Calculated properties

Calculations on a nanosheet of Al2SeS with DFT-PBE (remark: without LO-TO splitting) yield a top optical phonon of 465 cm-1. Calculations on HgSO4 [No. 216] with DFT-r2SCAN (remark: without LO-TO splitting) yield a top optical phonon of 1125 cm-1. With PET-OMAD-S (machine-learned potential), we obtain for TaW [Cmmm] (-1.5% uniaxial strain along [100]) (remark: without LO-TO splitting) a top optical phonon of 197 cm-1. Calculations on PdCoSi4 [No. 123] with DFT-PBEsol (remark: without LO-TO splitting) yield a top optical phonon of 392 cm-1. With DFT-PBEsol, we obtain for Li3N [P6/mmm] (+2% biaxial strain in the (0001) plane) (remark: without LO-TO splitting) a top optical phonon of 691 cm-1. Calculations on KO3Br [No. 160] (-1% biaxial strain in the (0001) plane) with DFT-PBE (remark: without LO-TO splitting) yield a top optical phonon of 760 cm-1. With DFT-PBE, we obtain for AlH3 [No. 167] (remark: without LO-TO splitting) a top optical phonon of 1984 cm-1. With DFT-PBE, we obtain for hcp Y (+2.4% biaxial strain in the (0001) plane, other dimensions held) (remark: without LO-TO splitting) a top optical phonon of 149 cm-1. Calculations on NaLaHf2O6 [No. 123] with DFT-PBEsol (remark: without LO-TO splitting) yield a top optical phonon of 786 cm-1. Calculations on ScGaN2 [No. 166] with DFT-PBE (remark: without LO-TO splitting) yield a top optical phonon of 620 cm-1. Calculations on GaAl2As3 [P3m1] (-1.2% biaxial strain in the (0001) plane) with GFN1-xTB (tight binding) (remark: without LO-TO splitting) yield a top optical phonon of 353 cm-1. Calculations on Y3Sc2Al2N7 [No. 160] with PET-OMat-S (machine-learned potential) (remark: without LO-TO splitting) yield a top optical phonon of 635 cm-1. With DFT-PBE, we obtain for LiAg7 [No. 225] (remark: without LO-TO splitting) a top optical phonon of 267 cm-1. With MACE-MPA-0 (machine-learned potential), we obtain for TaWRu3Co3 [No. 99] (remark: without LO-TO splitting) a top optical phonon of 225 cm-1. Calculations on W2MoS6 [No. 156] with rVV10 (remark: without LO-TO splitting) yield a top optical phonon of 445 cm-1. Calculations on zinc-blende GaN [No. 216] (+2.4% biaxial strain in the (110) plane, other dimensions held) with Tersoff (force field) (remark: without LO-TO splitting) yield a top optical phonon of 739 cm-1. In experiments on unstrained GaN (F-43m), the highest zone-centre phonon is 552 cm⁻¹.